Computed values

Within DFT-HSE06, SiN2 (Pa-3) is found to have a calculated bandgap energy of 6.9 eV.
Within DFT-r2SCAN, a neutral iridium vacancy (site 2 of 3) in Ca2Ir4ZnP3 (P-4m2, no. 115) (cell size N_atoms = 30) is found to have a D(E) averaged from about 0.4 eV below to about 0.4 eV above EF of 0.399 states/eV per atom.
A (11-20) slab of Hf2PtNiSi2 (R3m, no. 160) (6.3 Å thick) was studied in DFT (LDA) (remark: doubtful: it includes the strain energy of another functional's geometry), where its surface formation energy equals 2.5 J/m2.
Within DFT-HSE06, CrNi2 (I4/mmm, no. 139) is found to have a D(E) averaged from about 0.2 eV below to about 0.2 eV above EF of 0.715 states/eV per atom and a ⟨vF⟩ of 4.387 10⁵ m/s.
Zr3WC4 (R-3m, no. 166) was studied in DFT-r2SCAN, where its D(E) averaged from about 0.4 eV below to about 0.4 eV above EF equals 0.225 states/eV per atom.
Within DSH, a neutral silicon vacancy in Sr2SiS4 (Ama2, no. 40) (cell size N_atoms = 28) is found to have a calculated width of the largest electronic gap close to EF of 3.504 eV and a calculated HOMO-LUMO gap of 3.504 eV. Measurements on Sr2SiS4 (P21/m) find an optical gap of 4.35 eV (roughly, the onset of absorption, at an unstated temperature, by diffuse reflectance, on a powder).
A (110) slab of Sc3Ru2Ni (P4/mmm, no. 123) (6.7 Å thick) was studied in vdW-DF-cx, where its D(E) averaged from about 0.2 eV below to about 0.2 eV above EF equals 0.846 states/eV per atom.
Within r2SCAN+SOC, neutral antisite molybdenum on the vanadium sublattice in V6MoAl (Pm-3, no. 200) (cell size N_atoms = 32) is found to have a D(E) averaged from about 0.4 eV below to about 0.4 eV above EF of 0.965 states/eV per atom.
A (001) slab of YNi4Sn6 (I-42m, no. 121) (9.3 Å thick) was studied in DFT-HSE06 (remark: doubtful: it includes the strain energy of another functional's geometry), where its surface formation energy equals 0.7 J/m2.
Within DFT-PBEsol, ordered ZnGe0.5Si0.5As2 (I-4, no. 82) is found to have an incompressibility of 72 GPa.
A (0001) slab of BaAu3Bi3 (P63/m, no. 176) (12.0 Å thick) was studied in DFT-PBEsol, where its surface formation energy equals 0.5 J/m2.
A neutral yttrium vacancy in Na2YScSe4 (P2/m, no. 10) (32-atom simulation cell, with respect to the elemental phases) was studied in DFT-PBEsol (remark: doubtful), where its defect formation energy equals 8.1 eV.
ZrIrPdAl (F-43m, no. 216) was studied in DFT-r2SCAN, where its a-axis length equals 6.376 Å.
A (100) slab of LaRu2GeP (I4mm, no. 107) (8.3 Å thick) was studied in r2SCAN+SOC, where its vacuum work function equals 4.0 eV.
A neutral Zn vacancy (site 1 of 2) in CdZn3Se4 (Pmm2) (32-atom cell) was studied in DFT (LDA) (remark: doubtful: the moment doesn't fit the electron count, so bands are partly filled on this k-mesh), where its calculated width of the largest electronic gap close to EF equals 0.825 eV and its calculated HOMO-LUMO gap equals 0.000 eV. In experiments on CdZn3Se4 (alloy, F-43m), the band gap is 2.46 eV (film, 15 K, photoluminescence).
Within DFT-PBEsol, a neutral Sr vacancy in Sr2FeAlO6 (P4/mmm) (40-atom cell) is found to have a D(E) averaged from about 0.4 eV below to about 0.4 eV above EF of 0.463 states/eV per atom, a spin polarisation of the electronic states near the Fermi level of -12.44 % and a largest local spin magnetic moment μ_spin of 2.286 μB.
Within DFT-PBEsol, Ti2MoCo6Ni3 (R3m, no. 160) is found to have an a-axis length of 5.026 Å and a c-axis length of 18.29 Å.
Within GAM, a neutral niobium vacancy in BaSnNb2O8 (P-1, no. 2) (cell size N_atoms = 36) is found to have a total magnetization of the cell of 1 μB and a largest local spin magnetic moment μ_spin of 0.337 μB.
FeCoAs4 (P2/m, no. 10) was studied in TM, where its spin polarisation of the electronic states near the Fermi level equals 5.57 % and its largest local spin magnetic moment μ_spin equals 0.495 μB.
Within PET-OMat-S (machine-learned potential), a neutral niobium vacancy (site 1 of 3) in Nb3Mo5CN7 (Pm, no. 6) (32-atom simulation cell, with respect to the elemental phases) is found to have a defect formation energy of 1.8 eV.
Within PET-OMAD-S (machine-learned potential), a neutral Ti vacancy (site 4 of 5) in Ti12InSn3 (Pmmm) (32-atom cell, from the pure elements) is found to have a defect formation energy of 1.7 eV.
A substitutional lead impurity at the tin site in CuSbSnS4 (Imma, no. 74) (1/4 substitution) was studied in DFT-HSE06, where its substitutional energy equals 0.9 eV.
The (100) surface of MnAgZn (P4/nmm) (6.9 Å film) was studied in DFT-PBEsol (remark: doubtful), where its net spin moment equals 0.3 μB per atom.
A substitutional tungsten impurity at the molybdenum site in β-HfMo2O8 (C2/c, no. 15) (1/8 substitution) was studied in DFT-HSE06 (remark: doubtful), where its substitutional energy equals -0.7 eV.
Within DFT-PBEsol, a (10-10) slab of Ga3Bi (P63/mmc, no. 194) (17.1 Å thick) is found to have an average nearest-neighbor distance of 2.875 Å, a geometric slab thickness excluding atomic radii of 14.88 Å and a minimum nearest-neighbour distance of 2.809 Å.
Ca substituting for Lu in scheelite-type LuVO4 (I41/a) (1 in 4) was studied in WC (remark: doubtful: it includes the strain energy of another functional's geometry), where its substitutional energy equals 3.4 eV.
Within DFT-PBEsol, a neutral tin vacancy (site 1 of 2) in MoPd12Sn3 (P4/mmm, no. 123) (cell size N_atoms = 32) is found to have a D(E) averaged from about 0.4 eV below to about 0.4 eV above EF of 0.607 states/eV per atom, a spin polarisation of the electronic states near the Fermi level of 9.25 %, a total magnetization of the cell of 1.533 μB and a largest local spin magnetic moment μ_spin of 0.586 μB.
A substitutional zinc impurity at the silicon site (6-fold site) in Nb10Si7 (P-31m, no. 162) (1/14 substitution) was studied in DFT-PBEsol, where its substitutional energy equals 1.6 eV.
A (100) slab of ordered Rb0.5Li0.5Br (Immm, no. 71) (6.4 Å thick) was studied in DFT-r2SCAN, where its CBM depth below vacuum equals 1.5 eV.
Within DFT-r2SCAN, a (11-20) slab of ordered Hg0.25Zn0.75S (P3m1, no. 156) (9.6 Å thick) is found to have a CBM depth below vacuum of 4.1 eV.
A substitutional magnesium impurity at the copper site in L11 PtCu (R-3m, no. 166) (1/16 substitution) was studied in DFT-HSE06, where its D(E) averaged from about 0.4 eV below to about 0.4 eV above EF equals 0.354 states/eV per atom.
Within DFT-r2SCAN, a (110) slab of NbMo2 (I4/mmm, no. 139) (11.2 Å thick) is found to have a vacuum work function of 4.5 eV.